According to rev-vdW-DF2, the point defect Hf_Ta (next to 7 Al, 5 Cu, 1 Ta and 3 W) in Ta3WCu4Al4 (Cm) (1 in 9) (remark: doubtful: it includes the strain energy of another functional's geometry) has a ΔE_sub of -0.4 eV.

At the HSE06 level, Ta2MoN3 (P-6m2) shows a near-Fermi-level density of states (DOS, window half-width ≈ 0.4 eV) of 0.279 states/eV per atom.

At the HSE06 level, the (110) surface plane of Mg5Pd (P4/mmm) (9.1 Å film) shows a WF of 3.7 eV.

At the r2SCAN+D3(BJ)-ATM level, the point defect V_S^{×} (site 6 of 7) in Ta2W2S7Te (P1) (24-atom cell, from the pure elements) (remark: doubtful: it includes the strain energy of another functional's geometry) shows a defect formation enthalpy ΔH_f of 3.1 eV.

At the r²SCAN level, ZrPt4Hg2Au2 (Imm2) shows a near-Fermi-level density of states (DOS, window half-width ≈ 0.4 eV) of 0.503 states/eV per atom.

At the PBEsol level, the point defect Co_Au^{×} in Sc5Co2Au (Fmmm) (32-atom cell) shows a near-Fermi-level density of states (DOS, window half-width ≈ 0.4 eV) of 1.010 states/eV per atom.

According to HSE06, the (11-20) surface plane of InAl3P2Sb2 (R3m) (6.3 Å film) has an ionisation energy of 5.5 eV.

At the r²SCAN level, the point defect Se_Si in Ca3SiO (Imma) (1 in 6) shows a calculated max. energy gap near E_F of 0.470 eV and a calculated HOMO-LUMO gap of 0.000 eV. Measurements on undoped Ca3SiO (Imma) find a band gap of 0.87 eV (powder, diffuse reflectance).

According to r²SCAN, Li3Ba2NbN4 (C2/c) (remark: doubtful) has a conduction-band effective mass of 1.47 m_e.

At the r²SCAN level, the point defect P_C in Ti2CO (I41/amd) (1 in 8) shows a near-Fermi-level density of states (DOS, window half-width ≈ 0.4 eV) of 0.391 states/eV per atom.

At the r²SCAN level, the (100) surface of MgGaAs (C2) (7.4 Å film) shows an electron affinity of 4.3 eV.

According to TASK, a neutral C vacancy (site 2 of 3) in Si5C3 (P3m1) (32-atom cell) has a near-Fermi-level density of states (DOS, window half-width ≈ 0.4 eV) of 0.086 states/eV per atom.

According to r2SCAN+SOC, the point defect Ga_Al in PdAl (P213) (1 in 16) has a near-Fermi-level density of states (DOS, window half-width ≈ 0.4 eV) of 0.261 states/eV per atom.

At the r²SCAN level, the point defect Ge_In (site 2 of 3) in Ag3CuIn4Te8 (P-4) (1 in 8) shows a calculated HOMO-LUMO gap of 0.000 eV.

At the r²SCAN level, MoRu3Ge4 (R3) shows an a of 6.910 Å, a cell length c of 8.452 Å, a theoretical density of 9.831 g/cm^3, a mean nearest-neighbour distance of 2.451 Å and a mean separation ⟨d⟩ between molybdenum and its 13 closest neighbors of 2.794 Å.

According to r²SCAN, the (110) surface plane of FeCo2Al3 (P4/mmm) (8.0 Å film) has a total magnetic moment per atom of 0.6 μ_B/atom.

According to PBE0, BeZnCd8S4Te6 (Pm) has a calculated energy gap of 1.6 eV.

According to MACE-MPA-0 (machine-learned potential), P substituting for Te (next to 5 Pb and 1 Sn) in Pb3Sn2HgTe6 (Pm) (1 in 12) has a ΔE_sub of 1.2 eV.

At the r2SCAN-L level, the point defect Sn_As in ScAsO3 (R3m) (1 in 7) shows a net spin magnetization integrated over the cell of 1 μ_B and a largest local spin magnetic moment μ_spin of 0.391 μ_B.

According to rev-vdW-DF2, a (110) film of ScZr4N5 (about 10 Å thick ({210} on the underlying cubic axes), with P for the outermost N) has a WF of 4.7 eV.

At the r2SCAN+SOC level, the (110) surface of GaGe2Sb (I-42d) (4.2 Å film) (remark: doubtful: it includes the strain energy of another functional's geometry) shows a surface energy σ of 0.7 J/m².

At the HSE06 level, the point defect Ge_Ga in AgCd2GaSe4 (Pm) (1 in 4) (remark: doubtful: it includes the strain energy of another functional's geometry) shows a ΔE_sub of 1.4 eV.

According to PET-OMat-S (machine-learned potential), the point defect Cu_i^{×} in B27 YCu (32-atom cell, Cu-rich) has a defect formation enthalpy ΔH_f of 0.9 eV.

According to PBEsol, the (10-11) surface plane of TaNiSi (R-3m) (6.6 Å film) has a calculated energy gap of 0.0 eV.

According to PET-OMat-S (machine-learned potential), AgGa2AsSeS (C2221) has an average volume per atom of 24 Å3/atom.

According to PBEsol, a slab model of the (110) surface of YScAgCu (about 10 Å thick, with Lu for the outermost Y) has a near-Fermi-level density of states (DOS, window half-width ≈ 0.2 eV) of 0.921 states/eV per atom.

According to LDA, the (010) surface plane of MgSiPAs (Cc) (12.4 Å film) has an electron affinity of 4.5 eV.

At the r2SCAN+SOC level, the point defect Ti_Zr (site 1 of 3) in HfZr3Sn2N2 (P3m1) (1 in 12) shows a ΔE_sub of 0.3 eV.

At the PBEsol level, the (100) surface plane of Al2O3 (Cmc21) (9.7 Å film) shows an electron affinity of 6.3 eV. In the lab, Al2O3 (phase not stated) shows an electron affinity of 1.92 eV.

At the HSE06 level, the point defect Mo_Y in pyrochlore Y2V2O7 (1 in 8) shows a near-Fermi-level density of states (DOS, window half-width ≈ 0.4 eV) of 0.028 states/eV per atom, a spin polarization near the Fermi level of 99.95 %, a net spin magnetization integrated over the cell of 11 μ_B and a largest local spin magnetic moment μ_spin of 1.496 μ_B.

According to r²SCAN, a slab model of the (010) surface of ScZrZn3 (about 13 Å thick (on the ordered crystal's own axes)) has a near-Fermi-level density of states (DOS, window half-width ≈ 0.2 eV) of 0.741 states/eV per atom.

At the PBEsol level, InGa4P2As3 (I-4m2) shows a softest optical mode frequency at q = 0 (negative if unstable) of 57.10 cm^-1.